First-principles data

Mg3SSe2 (space group P3m1) / LDA / calculated bandgap energy: 2.6 eV
RbPdO6Br (space group P312) / r2SCAN+D3(BJ)-ATM / volume per atom: 15 Å^3/atom
ZrFeIrIn (space group F-43m) / PET-OMat-S (machine-learned potential) / lowest ω_opt(Γ) (< 0 if imaginary): 157.3 1/cm
Y2ZnIn (space group Fm-3m) / TASK / average DOS within approximately ±0.2 eV of the Fermi level: 0.554 states/eV per atom / average Fermi velocity: 4.702 10⁵ m/s
Sr2PdPtPb6 (space group Amm2) / r2SCAN / formation energy from the elements: -0.5 eV atom⁻¹
Al2BiAsTe4 (space group P2/m) / PBEsol (remark: without LO-TO splitting) / highest phonon wavenumber at q = 0 (without LO–TO splitting): 236 1/cm
orthorhombic perovskite yttrium indium oxide, P = 6 GPa / HISS+SOC / volume per atom: 12 Å^3/atom; vs experimental value: YInO3 (P63cm) at ambient pressure: volume = 13.86 Å³/atom (diffraction)
Mg2Cd3HgTe6 (space group P3m1) / AM05 / formation energy from the elements: -0.5 eV atom⁻¹
Co2ZnGe2 (space group P-3m1), in the Co2SiGe2 lattice / HISS (remark: without LO-TO splitting) / highest phonon wavenumber at q = 0 (without LO–TO splitting): 320 1/cm
Cs2InCl5 (space group I4mm) / PBEsol (remark: without LO-TO splitting) / highest phonon wavenumber at q = 0 (without LO–TO splitting): 312 1/cm
ordered BeSe0.25Te0.75 (space group P-4m2) / M06 / calculated minimum direct energy gap: 3.508 eV
HgMnSSe (space group Cm) / optB88-vdW (remark: not the ground state) / average DOS within approximately ±0.4 eV of the Fermi level: 0.092 states/eV per atom / spin polarisation of the electronic states near the Fermi level: 26.29 % / largest single-site spin moment (m_max): 4.287 Bohr magnetons
Cu2InBSe4 (space group I-4) / HSE06 / formation energy from the elements: -0.4 eV atom⁻¹
half-Heusler MgPtSn / HSE12 / average DOS within approximately ±0.2 eV of the Fermi level: 0.346 states/eV per atom / average Fermi velocity: 12.02 10⁵ m/s / VRH shear modulus G: 34.47 GPa / polycrystalline Young's modulus (Hill): 92.97 GPa / C11: 146.3 GPa / C12: 80.25 GPa
Cd4Al2PNO4 (space group Cm) / r2SCAN+D3(BJ) / volume per atom: 15 Å^3/atom
CaCu2SiS4 (space group I-42m) / LDA (remark: doubtful) / conduction-band effective mass: 0.86 m0
SrVF6 (space group R-3m), under biaxial strain of +2% in the (11-20) plane / PBEsol+SOC / largest single-site spin moment (m_max): 0.942 Bohr magnetons / maximum absolute local orbital moment: 0.150 Bohr magnetons
In2Al2PSb2As (space group Pmm2) / r2SCAN+D4 (remark: doubtful) / conduction-band effective mass: 0.15 m0
Ba2LaRuO6 (space group P-1), P = 8 GPa / r2SCAN (remark: not the ground state; without LO-TO splitting) / highest phonon wavenumber at q = 0 (without LO–TO splitting): 788 1/cm
AgGaSTe (space group I2_12_12_1) / HSE06 / calculated bandgap energy: 1.6 eV
MnHfF6 (space group R-3) / AM05 (remark: doubtful) / directionally averaged hole effective mass (harmonic mean): 1.816 m0
CuSn2GaO4 (space group C2/m), uniaxially strained by +1% along [001] / optB88-vdW / strain energy per atom: 0.615 meV/atom / uniaxial stress (tension positive): 1.347 GPa
Ba2AgCuS4 (space group P4/mmm) / r2SCAN+rVV10 (remark: doubtful: it includes the strain energy of another functional's geometry) / formation energy from the elements: -1.3 eV atom⁻¹
MgZn3S2Te2 (space group C2), uniaxially strained by -1.6% along [100] / GW (G0W0 from r2SCAN) / calculated minimum direct energy gap: 2.946 eV
Ba2Br5 (space group Ibam) / PET-MAD-S 1.6 (machine-learned potential) / VRH shear modulus G: 14.93 GPa / polycrystalline Young's modulus (Hill): 38.12 GPa / Poisson's ratio ν_H in the Hill approximation: 0.277 / longitudinal sound velocity v_l (polycrystalline): 3.154 km s⁻¹ / aggregate shear-wave velocity V_S: 1.753 km s⁻¹ / Debye characteristic temperature from elastic data: 181.4 K
V2Sn (space group I4/mmm) / r2SCAN / phonon-limited basal-plane resistivity at room temperature: 24.35 uOhm cm / 300 K lattice-scattering resistivity along c: 29.62 uOhm cm / λ_ep: 0.368 / mean free path of electrons at room temperature: 5.716 nm
CaLaAu4 (space group Imm2) / r2SCAN+SOC / volume per atom: 23 Å^3/atom
BaCaZn (space group I4mm) / PBEsol+SOC / average DOS within approximately ±0.2 eV of the Fermi level: 0.967 states/eV per atom / average Fermi velocity: 3.676 10⁵ m/s
Ti2Pt2NiCuAl2 (space group P-4m2) / MS-PBEl / volume per atom: 14 Å^3/atom
InGaF6 (space group R-3) / PET-MAD-S 1.6 (machine-learned potential) / VRH shear modulus G: 33.71 GPa / polycrystalline Young's modulus (Hill): 75.68 GPa / C11: 68.97 GPa / C12: -11.12 GPa / C13: 31.13 GPa / C33: 101.5 GPa
CrMo2Co6Zn3 (space group Cmmm) / SevenNet-l3i5 (machine-learned potential) / VRH shear modulus G: 56.65 GPa / polycrystalline Young's modulus (Hill): 154.8 GPa / Poisson's ratio ν_H in the Hill approximation: 0.367 / longitudinal sound velocity v_l (polycrystalline): 5.471 km s⁻¹ / aggregate shear-wave velocity V_S: 2.511 km s⁻¹ / Debye characteristic temperature from elastic data: 365.7 K
ScZn5 (space group F-43m) / HSE06 / average DOS within approximately ±0.2 eV of the Fermi level: 0.345 states/eV per atom / C11: 72.79 GPa / C12: 78.81 GPa / C44: 44.88 GPa